At the PBE level, LiOH (space group R3m) (-1.5% uniaxial strain along [0001]) shows an energy relative to the unstrained cell of 0.514 meV/atom and a uniaxial stress, positive in tension of -1.407 GPa. At the PBEsol level, Na3WN3 (space group Cc) (remark: doubtful) shows a hole mass (harmonic mean over directions) of 3.083 m_e. According to WC, tetragonal intermetallic CoCu2 (space group I4/mmm, No. 139) ((110)-plane biaxial strain: +2%) has a theoretical band gap of 0.00 eV. At the HSE06 level, a two-dimensional structure of SbOBr shows a theoretical band gap of 2.57 eV. At the PBEsol level, monoclinic intermetallic CoFe (space group Cm, No. 8) shows a magnetic moment of 2.16 μB/atom. As measured, CoFe (ordered CsCl type, Pm-3m) has a saturation moment per atom of 2.5 μB (298 K, atomically ordered, approximate value). According to r²SCAN, ZrS2 (space group P21/c) has a theoretical band gap of 0.94 eV. Experimentally, ZrS2 (P-3m1) has a band gap of 1.7 eV. According to PBE, tetragonal SnGeN2 (space group I-42d, No. 122) (at p = 9 GPa) has a volume of 13.6 Å³/atom. At the PBE level, monoclinic Na3HF2 (space group C2/m, No. 12) shows an electron effective mass of 1.02 m_e. According to PBEsol+D3(BJ), CuZnSn2O6 (space group R3) (remark: doubtful: it includes the strain energy of another functional's geometry) has a formation energy of -1.40 eV/atom. At the r²SCAN level, cubic intermetallic Ag2CoSn (space group Fm-3m, No. 225) shows a largest spin moment on one atom of 1.762 μB. According to PBE+U, monoclinic copper scandium aluminum oxide (Cu2ScAlO4) (space group C2/m, No. 12) (fixed Cu2InAlO4 cell) has an electron effective mass of 0.56 m_e. At the r²SCAN level, alpha-Fe2O3 (space group R-3c) (remark: doubtful: the run may have ended in a false, metastable or unconverged electronic or spin state) shows an electron effective mass of 3.16 m_e. At the PET-OMat-S (machine-learned potential) level, NaNiO2 (space group P21/c) (+2% biaxial strain in the (001) plane) shows an energy relative to the unstrained cell of 5.030 meV/atom and a mean in-plane stress, positive in tension of 3.818 GPa. According to LDA, hexagonal gallium indium nitride (GaIn5N6) (space group P-6m2, No. 187) has a theoretical band gap of 0.00 eV. At the LDA level, trigonal PbCdSbCl (space group P3m1, No. 156) shows a density of states within about 0.2 eV of the Fermi level of 0.357 states/eV per atom. At the optB86b-vdW level, tetragonal copper zinc scandium selenide (CuZn2ScSe4) (space group I-42m, No. 121) shows a volume of 23.7 Å³/atom. According to MACE-MPA-0 (machine-learned potential), trigonal tantalum tungsten carbide (Ta3W3C4) (space group P3m1, No. 156) has a bulk modulus of 322 GPa. According to r²SCAN+rVV10, orthorhombic lithium nickel copper germanide (LiNi3Cu3Ge) (space group Amm2, No. 38) has a density of states within about 0.2 eV of the Fermi level of 0.461 states/eV per atom. At the PBE level, monoclinic intermetallic Fe3Co2Pt (space group P2/m, No. 10) ((001)-plane biaxial strain: -0.75%) shows a longest distance from Pt to its first shell of neighbours of 2.679 Å and a strain normal to the (001) plane of 0.637 %. According to PBEsol, a sheet of Sb2SeTe2 has a lattice constant a of 4.160 Å, a mean distance to the nearest neighbour of 2.935 Å and a height between the outermost atoms of 7.219 Å. At the HSE06 level, MnH2O2 (space group P-3m1) (on the lattice of MgH2O2) shows a theoretical band gap of 3.13 eV. At the PBEsol level, α-Ga2O3 (space group R-3c, No. 167) (at p = 1.5 GPa) shows a volume of 9.6 Å³/atom. As measured, Ga2O3 (C2/m) at ambient pressure has a volume of 10.44 Å³/atom (273 K, diffraction). According to optB88-vdW, orthorhombic tungsten molybdenum silicide (W2MoSi6) (space group C222, No. 21) (under uniaxial strain of -1% in the [001] direction) has a lowest optical phonon at the zone centre (negative if imaginary) of 145.9 cm⁻¹. At the PBEsol level, AgCuCoSn (space group F-43m) shows a density of states within about 0.2 eV of the Fermi level of 0.695 states/eV per atom, a mean Fermi velocity of 4.586 10⁵ m/s, a spin polarisation near the Fermi level of -28.46 % and a largest spin moment on one atom of 0.532 μB. At the HSE06 level, cubic ZrBaO3 shows a theoretical band gap of 4.61 eV. Measurements on it find a band gap of 5.3 eV (cubic perovskite). According to PBEsol, B2 RuAl (space group Pm-3m) (+0.8% uniaxial strain along [001]) has a density of 8.045 g/cm³, a mean distance to the nearest neighbour of 2.580 Å, a shortest distance from Al to its first shell of neighbours of 2.580 Å, a longest distance from Al to its first shell of neighbours of 2.580 Å and a mean transverse strain of -0.248 %. In the lab, unstrained RuAl (CsCl type (B2), Pm-3m) shows a density of 7.87 g/cm³ (theoretical density). According to r²SCAN, orthorhombic hafnium molybdenum nitride (Hf3MoN4) (space group Imm2, No. 44) has a density of 12.85 g/cm³, a mean distance to the nearest neighbour of 2.217 Å, a lattice constant a of 3.051 Å, a lattice constant b of 11.04 Å, a lattice constant c of 5.273 Å and a mean distance from the Mo site to its 6 nearest neighbours of 2.207 Å. According to r²SCAN, tetragonal barium cadmium bismuth fluoride (BaCdBiF) (space group P4/nmm, No. 129) has a theoretical smallest direct gap of 0.443 eV. According to r²SCAN, WC-type NbN (at p = 3 GPa) has a lattice constant a of 2.943 Å, a lattice constant c of 2.869 Å, a density of 8.247 g/cm³, a mean distance to the nearest neighbour of 2.224 Å, a shortest distance from N to its first shell of neighbours of 2.224 Å and a longest distance from N to its first shell of neighbours of 2.224 Å. When NbN (B1 (NaCl), Fm-3m) at ambient pressure is measured, the density is 8.43 g/cm³. When NbN (P-6m2) at ambient pressure is measured, a = 2.94, c = 2.79 Å (diffraction). According to MACE-MPA-0 (machine-learned potential), In3GaO6 (space group R3) has a volume of 12.3 Å³/atom. According to PBE, rhombohedral Ga5P3As2 (space group R3m, No. 160) ((0001)-plane biaxial strain: -1.5%) has an energy relative to the unstrained cell of 5.545 meV/atom and a mean in-plane stress, positive in tension of -2.648 GPa. According to PBE0@PBE, CaMg2PBi (space group P3m1) (+3.6% biaxial strain in the (11-20) plane, other dimensions held) has a theoretical band gap of 1.48 eV.